Simulation summary

With optB88-vdW, we obtain for rhombohedral BiI3 [R-3] a V/N of 43 Å^3/atom. When it is measured, the volume is 42.23 Å³/atom (diffraction).
With r²SCAN, we obtain for vanadyl molybdate (VMoO$_{5}$) [P4/n] a V/N of 14 Å^3/atom. In experiments on it, the volume is 13.30 Å³/atom (diffraction).